Simulation summary

SrFCl (P63/mmc), (11-20) surface, 6.2 Å film | DFT (PBEsol) | mean nearest-neighbour (NN) spacing: 2.511 Å | film thickness measured between the outermost atomic centers: 4.264 Å | minimum nearest-neighbour distance: 2.249 Å
HfZrC2 (R-3m), Y substituting for Zr, under +1% of biaxial strain in the (0001) plane ({111} on the underlying cubic axes), 1 in 8 | AM05 | average DOS within approximately ±0.4 eV of the Fermi level: 0.175 states/eV per atom
In₃Al₂As₄Sb (R3m) | PET-OMat-S (machine-learned potential) | elastic modulus C44: 24.26 GPa
ThCoSi₃ (I4mm), (100) face, 6.2 Å slab | r2SCAN meta-GGA | average DOS within approximately ±0.2 eV of the Fermi level: 0.548 states/eV per atom
GaAl₆ (C2/m), (100) face, 9.4 Å slab | DFT (PBEsol) | specific surface energy: 1.03 J m⁻²
GaBP2 (P3m1), (11-20) surface, 7.0 Å film | DFT-LDA | ionization energy: 5.36 eV
GeSiO₄ (P2₁/c), (001) face, 4.7 Å slab | DFT (PBEsol) | ionization energy: 8.25 eV
HfSiC₂ (R3m), (112̄0) face, 4.9 Å slab | DFT (PBEsol) | ionization energy: 3.76 eV
NiSi2 (Fm-3m), Fe substituting for Ni, 1 in 16 | AM05 (remark: doubtful: it includes the strain energy of another functional's geometry) | substitutional energy: -0.84 eV
BaMg₂Tl (Fm3̄m), Hg on the Tl site, 1 in every 8 substituted | DFT (PBE) (remark: doubtful: it includes the strain energy of another functional's geometry) | substitutional energy: -0.59 eV
CoCrSi2 (P21), (001) surface, 4.6 Å film | DFT (PBE) | average DOS within approximately ±0.2 eV of the Fermi level: 0.704 states/eV per atom | DOS spin polarization near EF: -23.82 % | largest local magnetic moment (spin contribution): 2.473 Bohr magnetons
lithium hexafluoroarsenate (R3̄) | r2SCAN meta-GGA | lattice constant a: 4.883 Å | lattice constant c: 13.04 Å; vs experiment: a = 5.016, c = 13.028 Å (powder XRD)
CdBe₄S₃Se₂ (Cm), neutral missing Be atom (site 2 of 4), simulation box of 30 atoms | r2SCAN meta-GGA (remark: doubtful: the moment doesn't fit the electron count, so bands are partly filled on this k-mesh) | net spin magnetisation per cell: 1.755 Bohr magnetons | largest local magnetic moment (spin contribution): 0.284 Bohr magnetons
ZrHfTi2O8 (P-1) | DFT (PBE) | density: 5.808 g/cm3 | mean nearest-neighbour (NN) spacing: 1.987 Å | lattice constant a: 4.782 Å | lattice parameter b: 5.662 Å | lattice constant c: 5.677 Å | mean interatomic distance between titanium and its 6 nearest neighbouring atoms: 1.993 Å
rock-salt indium nitride | DFT (PBEsol) | compression modulus: 179 GPa; vs experiment: bulk modulus = 170 GPa (rocksalt)
Rh2NiPtPb8 (P422) | r2SCAN meta-GGA | calculated Eg: 0.00 eV